Computed values

PBE+D3(BJ) run on WMoSe₃Te (P3m1), -0.75% [11̄00] uniaxial strain finished: energy difference ΔE with respect to the unstrained lattice = 0.672 meV per atom, σ_uniaxial (tensile > 0) = -1.312 GPa
LAK run on Nb₂WMo₂ (I4/mmm), -1.5% [100] uniaxial strain finished: electronic DOS in a window of about ±0.2 eV centered on the Fermi energy = 0.515 states/eV per atom
GGA-PBEsol run on PbHgSe2 (P-4m2), on the lattice of CdHgSe2 finished: average nearest-neighbor distance = 2.591 Å, mean bond length between the Pb site and its 4 nearest neighbours = 2.763 Å
MACE-MPA-0+D3(BJ) (machine-learned potential) run on AgH₄AsO₄ (P2/m) finished: formation energy = -0.88 eV per atom
GGA-PBEsol run on ordered MgSe₀.₂₅Te₀.₇₅ (P4̄m2), biaxially strained by +1.5% in the (100) plane, cell otherwise fixed (remark: without LO-TO splitting) finished: ω_max(Γ) = 283 1/cm
DFT-LDA run on CuGaO2 (I4mm), at 4 GPa (remark: doubtful: the average over energy may be far from the value at the Fermi level itself, and can even change the other way) finished: electronic DOS in a window of about ±0.2 eV centered on the Fermi energy = 0.425 states/eV per atom
r2SCAN meta-GGA run on brookite TiO2 (Pbca), +1.8% shear strain between [010] and [001] finished: average nearest-neighbor distance = 1.890 Å, smallest first-neighbour distance of oxygen = 1.872 Å, maximum first-shell bond length around oxygen = 2.078 Å
MACE-MPA-0 (machine-learned potential) run on GaAlPSb (R3m), +2% biaxial strain in the (0001) plane, other dimensions held (remark: without LO-TO splitting) finished: ω_max(Γ) = 338 1/cm
WC run on anatase-type ZrO2 (I41/amd) finished: computed band gap E_g = 3.92 eV [experiment: ZrO2 (phase not stated): band gap = 5.83 eV]
r2SCAN+D3(BJ) run on Hf₃Zr₂S₃Se₇ (P3m1), -1.5% (0001) biaxial strain finished: atomic volume = 23.9 Å³/atom
MACE-MPA-0 (machine-learned potential) run on KLiNb₂Se₆ (R32) finished: formation energy = -0.72 eV per atom
r2SCAN meta-GGA run on WVO₄ (P2/m), +1.5% [001] uniaxial strain finished: magnetic moment per atom = 0.00 μ_B/atom
GGA-PBEsol run on SrGaGeH (P3m1), +2% (101̄0) biaxial strain finished: energy difference ΔE with respect to the unstrained lattice = 4.703 meV per atom, average in-plane stress (tensile positive) = 1.907 GPa
GGA-PBEsol run on Ag₂Ni₃SbO₈ (R3̄m), under 4 GPa finished: computed band gap E_g = 0.00 eV
PBEsol+U run on rhombohedral BiFeO₃, under 10 GPa finished: computed lowest direct band-gap energy E_dir = 2.017 eV
GW (G0W0 from PBE) run on rhombohedral Al₄C₃ finished: computed band gap E_g = 2.10 eV [experiment: band gap = 2.0 eV (approximate value)]
GGA-PBEsol run on L21 TbAu₂In finished: magnetic moment per atom = 1.48 μ_B/atom
GGA-PBEsol run on CsCu4S3 (P4/mmm) finished: computed band gap E_g = 0.00 eV
GGA-PBE run on Pd finished: electronic DOS in a window of about ±0.2 eV centered on the Fermi energy = 2.230 states/eV per atom, Fermi-surface average of v_F = 2.753 10⁵ m/s, ħω_p (directional average) = 7.037 eV, orientation-averaged ρλ product = 4.333 10⁻¹⁶ Ω m² [experiment: plasma energy = 5.46 eV (Drude fit by eye to infrared optical constants)]
GGA-PBE run on TbCrC₄ (Pbam) finished: formation energy = 0.46 eV per atom
GGA-PBEsol run on Cd5S4Se (I4/mmm) (remark: doubtful) finished: electronic DOS in a window of about ±0.2 eV centered on the Fermi energy = 0.079 states/eV per atom
GGA-PBEsol run on PbHgSSe (P4/mmm) finished: crystallographic density D_x = 8.863 g/cc, average nearest-neighbor distance = 2.873 Å, lattice parameter a = 4.062 Å, c-axis lattice parameter = 5.890 Å, mean bond length between the Hg site and its 6 nearest neighbours = 2.897 Å
GGA-PBEsol run on Pb3ZnSe4 (R-3m) finished: lattice parameter a = 4.156 Å, c-axis lattice parameter = 41.16 Å, crystallographic density D_x = 8.114 g/cc, average nearest-neighbor distance = 2.912 Å
GGA-PBEsol run on Li₂Si (R3̄m), -1% [0001] uniaxial strain finished: mean strain normal to the load axis = 0.092 %
r2SCAN+rVV10 run on BaSrZr₂O₆ (P4/mmm), P4/mmm chemical order, 33% hetero-pairs (remark: doubtful: it includes the strain energy of another functional's geometry) finished: total energy with respect to the Imm2-ordered phase = 10.11 meV per atom
PBE+D3(BJ) run on ordered Ge₀.₅Si₂.₅N₄ (I4̄), -2% [110] uniaxial strain finished: computed lowest direct band-gap energy E_dir = 3.854 eV
PET-MAD-S 1.6 (machine-learned potential) run on ordered Sn₀.₃₇₅Si₀.₆₂₅ (P3m1) finished: G_VRH = 32.70 GPa, polycrystalline Young's modulus (Hill) = 83.66 GPa, elastic stiffness coefficient c11 = 103.0 GPa, elastic stiffness coefficient c12 = 42.32 GPa, elastic stiffness coefficient c13 = 34.80 GPa, elastic stiffness coefficient c33 = 142.0 GPa
GGA-PBE run on MoSSe, freestanding sheet, biaxial in-plane strain ε = +2% finished: average nearest-neighbor distance = 2.473 Å, thickness between the outermost atoms = 3.189 Å, smallest first-neighbour distance of sulfur = 2.436 Å, maximum first-shell bond length around sulfur = 2.436 Å
GGA-PBE run on HfSi₃O₈ (P2), biaxially strained by +1.5% in the (001) plane, cell otherwise fixed finished: average nearest-neighbor distance = 1.812 Å, smallest first-neighbour distance of oxygen = 1.727 Å, maximum first-shell bond length around oxygen = 2.026 Å
SevenNet-l3i5 (machine-learned potential) run on cubic perovskite PbSnO₃ finished: atomic volume = 14.0 Å³/atom [experiment: PbSnO3 (Fd-3m): volume = 15.39 Å³/atom (diffraction)]
GGA-PBEsol run on La₂VAlO₆ (P4/mmm) finished: formation energy = -3.22 eV per atom
PET-OMat-S (machine-learned potential) run on Ga₅AlSb₆ (P31m) finished: atomic volume = 30.1 Å³/atom